We ran PBE+D3(BJ) on In<sub>2</sub>SeS [R3m, #160] and found that its lowest optical phonon at the zone centre (negative if imaginary) is 42.28 cm⁻¹.

When In<sub>4</sub>GaAlN<sub>6</sub> [Cm, #8] is calculated with HSE06@PBE, the calculated band gap is 1.62 eV.

We ran DFT-r2SCAN on Al2SeS [P-6m2] (on the lattice of Ga2SeS) and found that its calculated smallest direct gap is 2.653 eV.

When Pt<sub>2</sub>AgCu<sub>3</sub> [Pm, #6] (with the lattice vectors of Ni<sub>2</sub>AgCu<sub>3</sub>) is calculated with DFT-PBEsol, the density of states within about 0.2 eV of the Fermi level is 0.302 states/eV per atom.

When InGa<sub>3</sub>Te<sub>4</sub> [P3m1, #156] is calculated with SevenNet-l3i5+D3(BJ) (machine-learned potential), the volume is 31.0 Å³/atom.

We ran DFT-PBEsol on TiW [Cmmm, #65] (biaxial ε<sub>∥</sub> = -2%, (001) plane) (remark: without LO-TO splitting) and found that its highest zone-center phonon is 247 cm-1.

When 1T-HfS<sub>2</sub> [P-3m1, #164] (biaxial ε<sub>∥</sub> = -1.5%, (0001) plane) is calculated with MACE-MPA-0+D3(BJ) (machine-learned potential) (remark: without LO-TO splitting), the highest zone-center phonon is 342 cm-1. When unstrained HfS2 (P-3m1) is measured, the highest zone-centre phonon is 338 cm⁻¹ (Raman at room temperature).

When In<sub>2</sub>GaYN<sub>4</sub> [Pm, #6] (at p = 3 GPa) is calculated with optB88-vdW, the volume is 15.3 Å³/atom.

When Hf<sub>2</sub>ZrTaSe<sub>8</sub> [P2/m, #10] is calculated with r²SCAN+D3(BJ), the shortest distance from Ta to its first shell of neighbours is 2.610 Å and the longest distance from Ta to its first shell of neighbours is 2.623 Å.

We ran SevenNet-0 (machine-learned potential) on K<sub>2</sub>CaSiO<sub>4</sub> [I-42m, #121] and found that its volume is 16.7 Å³/atom.

When GeSnSSe [R3m, #160] (biaxial ε<sub>∥</sub> = +1%, (0001) plane) is calculated with DFT (LDA), the calculated band gap is 0.17 eV.

When Ca<sub>2</sub>Au<sub>2</sub>Pb [P4/mbm, #127] (+1% [110] uniaxial strain) is calculated with DFT-r2SCAN (remark: doubtful), the energy relative to the unstrained cell is 0.550 meV/atom.